Crystal & Symmetry & Case & lab value & Method & Remark & Result \\
\hline
rhombohedral GaGeS & R-3m & - & - & vdW-DF3-opt2 & - & calculated band gap 0.0 eV \\
monoclinic Sm3Co2Ge4 & C2/m & - & - & r²SCAN & - & average volume per atom 20 Å³/atom \\
monoclinic sodium chromium diphosphate & C2 & - & - & r2SCAN+U & - & largest local moment 2.44 μ_B; magnetic polarization J 0.00 T; E(lowest non-FM order) − E(FM) -1 meV per magnetic atom \\
zinc-blende aluminium arsenide & - & - & - & r²SCAN & - & λ (r2SCAN, 0.1 holes/atom) 0.41; Allen–Dynes log-average phonon frequency (0.1 holes/atom, r2SCAN) 17.6 meV; superconducting critical temperature T_c at a hole doping of 0.1 per atom (anisotropic theory, r2SCAN) 0.7 K; superconducting critical temperature T_c at a hole concentration of 0.1 per atom in r2SCAN 0.7 K \\
hexagonal ordered Zr0.25Ti0.75 & P6_3/mmc & - & - & r²SCAN & - & crystal density 5.17 g cm⁻³; energy relative to the most stable decomposition products 45 meV per atom; cohesive energy E_c 4.89 eV atom⁻¹; DOS at E_F 1.00 per eV per atom \\
tetragonal Sr2SbH & P4/nmm & - & - & r2SCAN+rVV10 & - & average volume per atom 27 Å³/atom \\
orthorhombic TiFe6Al6 & Immm & - & - & r²SCAN & - & principal plasma energy ratio ħω_p,mid/ħω_p,max 0.55; flat-surface solar absorptance 42 %; luminous transmittance in daylight (10 nm film) 24 %; plasmonic figure of merit −ε′/ε″ at 800 nm 0.012; spectral reflectance at 800 nm 60 %; absolute reflectance anisotropy between polarizations at 800 nm 4 points \\
n = 3 Ruddlesden–Popper Sr4Ti3O10 & - & temperature: 300, mass of: Sr, mass: 40.1 & - & Boltzmann equation in r2SCAN, with Sr's mass set to 40.1 & - & relative coherence contribution to the lattice thermal conductivity at room temperature (BTE, r2SCAN, one element's mass changed) 27.33 %; four-phonon scattering fraction for heat-carrying modes at room temperature from the Boltzmann transport equation with r2SCAN and an altered atomic mass for one element 20.5 %; Λ_50 at room temperature (phonon BTE, r2SCAN, mass of one element changed) 2.3 nm; κ_ph,a (300 K, r2SCAN BTE, modified mass for one atomic species) 5.03 W/m·K; b-direction κ_ph at room temperature from the Peierls–Boltzmann equation at the r²SCAN level, with one element assigned a different atomic mass 5.03 W/m·K; κ_L along c at room temperature (r2SCAN BTE, mass of one atomic species changed) 2.62 W/m·K \\
stannite CuZn2InSe4 & - & - & - & r2SCAN+rVV10 & - & crystal density 5.57 g cm⁻³; energy relative to the most stable decomposition products 5 meV per atom; cohesive energy E_c 3.30 eV atom⁻¹ \\
K2HgSnTe4 & I-42m & - & - & r²SCAN & - & crystal density 5.36 g cm⁻³; energy relative to the most stable decomposition products -15 meV per atom; cohesive energy E_c 2.51 eV atom⁻¹ \\
rhombohedral Al6C3N2 & R-3m & - & - & r²SCAN & - & bulk modulus B_0 178 GPa \\
monoclinic ordered ZnTe0.5S0.5 & Cm & - & - & r²SCAN & - & bulk modulus B_0 61 GPa \\
tetragonal Cu6ZnFe2Sn3S12 & I-4 & (116) facet & - & r²SCAN & may be polar & surface energy per unit area 0.4 J m⁻² \\
orthorhombic zirconium digermanide & Cmcm & (131) facet & - & PBEsol & - & surface energy per unit area 1.4 J m⁻² \\
Y3ZrO & Pm-3m & - & - & r2SCAN, at 300 K with vibrations & - & phonon-corrected volume V at room temperature from the r2SCAN meta-GGA 23.61 Å³/atom \\
orthorhombic calcium gallium sulfide & Cccm & (011) facet & - & r²SCAN & - & surface energy per unit area 0.2 J m⁻² \\
cubic perovskite KPaO3 & - & - & - & r²SCAN & - & rigidity modulus 68 GPa; Young's modulus 176 GPa \\
monoclinic Hf4ZrC4 & C2/m & - & - & r²SCAN & - & crystal density 11.21 g cm⁻³; energy relative to the most stable decomposition products 17 meV per atom; cohesive energy E_c 7.88 eV atom⁻¹; DOS at E_F 0.23 per eV per atom \\
SiTe2 & P-3m1 & - & - & derived from Eliashberg theory (on r2SCAN's linear response, with PBEsol's spin-orbit correction) & - & μ₀H_c(0 K) 34 mT \\
Fe6GaTi5O18 & P1 & - & - & r2SCAN+U & - & bulk modulus B_0 189 GPa \\
Mn3Co4Si & I4/mmm & - & - & r²SCAN & - & average interband ε_2 from 800 to 2500 nm 31.3; mean absorption cross section per unit volume of a small sphere in water at wavelengths from 700 to 1350 nm 7.72 μm² per μm³; mean absorption cross section per unit volume of a small sphere in water at wavelengths from 400 to 700 nm 7.5 μm² per μm³ \\
MgCuAl2 & Cmcm & - & formation enthalpy -63.22 kJ/mol & r²SCAN & - & formation energy -0.2 eV atom⁻¹ \\
melilite-type Ca2CoSi2O7 & - & - & refractive index 1.6764 (at 589 nm, greatest principal value) & HSE06, on the structure from r2SCAN+U, of the electrons alone, at long wavelengths & - & refractive index anisotropy (Δn) 0.022; refractive index n 1.682 \\
orthorhombic YPd2Si & Pnma & - & - & r2SCAN, with independent particles & - & film extinction coefficient at 248 nm 1.84; refractive index n of the film at 248 nm 1.95 \\